Simulation summary

orthorhombic Ag3PTe4 (Pmn21, orthorhombic)
functional: r2SCANh
theoretical least direct gap: 0.72 eV
density: 5.91 g/cm³
energy above competing phases: 44 meV/atom

trigonal Ga3SiCN3 (P3m1, trigonal)
functional: HSE06 hybrid DFT
theoretical least direct gap: 3.52 eV
theoretical band gap with spin-orbit coupling: 3.52 eV

monoclinic GeNb2O6 (C2/c, monoclinic)
functional: HSE06 hybrid DFT
theoretical least direct gap: 2.82 eV

orthorhombic Zn(C4H6N2)(HPO3) (P212121, orthorhombic)
functional: HSE06 hybrid DFT
theoretical least direct gap: 6.04 eV

monoclinic Gd2Si4CN6 (P21/c, monoclinic)
functional: HSE06 hybrid DFT
theoretical least direct gap: 4.30 eV
theoretical band gap with spin-orbit coupling: 4.21 eV

CuGa2AsTe2 (I-4m2)
functional: HSE06 hybrid DFT
theoretical least direct gap: 0.86 eV
theoretical band gap with spin-orbit coupling: 0.67 eV
density: 5.68 g/cm³
energy above competing phases: 18 meV/atom

monoclinic La2MgGeO6 (P21/c, monoclinic)
functional: HSE06 hybrid DFT
theoretical least direct gap: 6.09 eV
density: 6.67 g/cm³
energy above competing phases: 2 meV/atom

Ba2InO3F (P4/nmm)
functional: HSE06 hybrid DFT
theoretical least direct gap: 4.44 eV

perovskite calcium metaplumbate
functional: HSE06 hybrid DFT
theoretical least direct gap: 1.77 eV

Sr6YAl(BO3)6 (R-3)
functional: HSE06 hybrid DFT
theoretical least direct gap: 6.85 eV

Sc2Ti2O7 (Fd-3m)
functional: HSEsol
theoretical least direct gap: 4.01 eV
density: 4.33 g/cm³
energy above competing phases: 85 meV/atom

orthorhombic Te2SeO7 (Pmn21, orthorhombic)
functional: HSE06 hybrid DFT
theoretical least direct gap: 4.71 eV

monoclinic ScSe2 (C2/m, monoclinic)
functional: r2SCAN meta-GGA
theoretical least direct gap: 1.08 eV

chalcopyrite CdSnAs2 (I-42d)
functional: HSE06 hybrid DFT
theoretical least direct gap: 0.27 eV
theoretical band gap with spin-orbit coupling: 0.18 eV
measured: band gap = 0.26 eV, band gap = 0.26 eV (chalcopyrite)

tetragonal AgHg2BSe4 (I-4, tetragonal)
functional: HSE06 hybrid DFT
theoretical least direct gap: 0.67 eV
theoretical band gap with spin-orbit coupling: 0.57 eV

monoclinic Ba3SnP3 (P21/c, monoclinic)
functional: HSE06 hybrid DFT
theoretical least direct gap: 1.39 eV
theoretical band gap with spin-orbit coupling: 1.38 eV

rhombohedral Sr2PdTiO6 (R-3, rhombohedral)
functional: HSE06 hybrid DFT
theoretical least direct gap: 2.38 eV

orthorhombic Ba2In2O5 (barium indate) (Pbam, orthorhombic)
functional: HSE06 hybrid DFT
theoretical least direct gap: 2.73 eV
density: 6.61 g/cm³
energy above competing phases: 26 meV/atom
measured: Ba2In2O5 (Ima2): optical gap = 2.94 eV (at an unstated temperature, by diffuse reflectance spectroscopy, on a polycrystal)

monoclinic CuTaO3 (C2/m, monoclinic)
functional: r2SCAN+U
theoretical least direct gap: 2.35 eV
measured: CuTaO3 (R-3c): band gap = 2.23 eV (powder, diffuse reflectance)

trigonal Hg2CdTe2Se (P3m1, trigonal)
functional: HSE06 hybrid DFT
theoretical least direct gap: 0.17 eV
theoretical band gap with spin-orbit coupling: 0.00 eV

orthorhombic HoMoB4 (Pbam, orthorhombic)
functional: HSE06 hybrid DFT
remark: 4f levels left out
theoretical least direct gap: 0.63 eV

tetragonal La2O2Te (lanthanum oxytelluride) (I4/mmm, tetragonal), no spin
functional: r2SCAN meta-GGA
theoretical least direct gap: 2.58 eV

BiF3 (P-3c1)
functional: r2SCAN0
theoretical least direct gap: 8.11 eV
density: 8.75 g/cm³
energy above competing phases: 14 meV/atom
measured: BiF3 (phase not stated): density = 8.3 g/cm³

thortveitite-type scandium pyrogermanate
functional: HSE06 hybrid DFT
theoretical least direct gap: 6.32 eV

monoclinic NdCuS2 (P21/c, monoclinic)
functional: HSE06 hybrid DFT
remark: 4f levels left out
theoretical least direct gap: 2.06 eV
theoretical band gap with spin-orbit coupling: 2.06 eV

Ag2MgGeS4 (Pc)
functional: HSE06 hybrid DFT
theoretical least direct gap: 2.59 eV
theoretical band gap with spin-orbit coupling: 2.58 eV

monoclinic AgCdInSe3 (Cm, monoclinic)
functional: r2SCAN+rVV10
theoretical least direct gap: 0.18 eV

rhombohedral Bi3SbTe6 (R3m, rhombohedral)
functional: HSE06+D3
theoretical least direct gap: 0.51 eV
theoretical band gap with spin-orbit coupling: 0.10 eV
density: 7.88 g/cm³
energy above competing phases: 1 meV/atom

rhombohedral MgZr(BO3)2 (R-3, rhombohedral)
functional: HSE06 hybrid DFT
theoretical least direct gap: 6.20 eV

NaAcS2 (I41/amd)
functional: r2SCAN meta-GGA
theoretical least direct gap: 3.22 eV

monoclinic Cu2HgGeTe2Se2 (C2, monoclinic)
functional: HSE06 hybrid DFT
theoretical least direct gap: 0.42 eV
theoretical band gap with spin-orbit coupling: 0.31 eV

hexagonal CsCdP (P63/mmc, hexagonal)
functional: HSE06 hybrid DFT
theoretical least direct gap: 0.98 eV
theoretical band gap with spin-orbit coupling: 0.96 eV